Calculated properties

indium chromium tantalum oxide (InCrTaO6) (P42nm, No. 102)
functional: r²SCAN+U
remark: has imaginary modes; without LO-TO splitting
highest zone-center phonon frequency: 824 cm⁻¹

In(IO3)2(OH)·H2O (P-1, No. 2)
functional: r²SCAN+rVV10
remark: without LO-TO splitting
highest zone-center phonon frequency: 3751 cm⁻¹

strontium calcium iridium oxide (Sr2CaIrO6) (I4/m, No. 87)
functional: r²SCAN
remark: has imaginary modes; without LO-TO splitting
highest zone-center phonon frequency: 772 cm⁻¹

lanthanum aluminum selenide (LaAlSe2) (Pm, No. 6)
functional: r²SCAN
remark: without LO-TO splitting
highest zone-center phonon frequency: 326 cm⁻¹

B2BaGa2O7 (R32, No. 155)
functional: r²SCAN
remark: has imaginary modes; without LO-TO splitting
highest zone-center phonon frequency: 1257 cm⁻¹

sinoite (N2OSi2)
functional: r²SCAN
remark: without LO-TO splitting
highest zone-center phonon frequency: 1081 cm⁻¹

AgCrP2S6 (P2/c, No. 13)
functional: r²SCAN+rVV10
remark: without LO-TO splitting
highest zone-center phonon frequency: 659 cm⁻¹
observed: highest zone-centre phonon 656.8 cm⁻¹ (Raman scattering)

Be2SSe (P-4m2, No. 115)
functional: r²SCAN
remark: without LO-TO splitting
highest zone-center phonon frequency: 635 cm⁻¹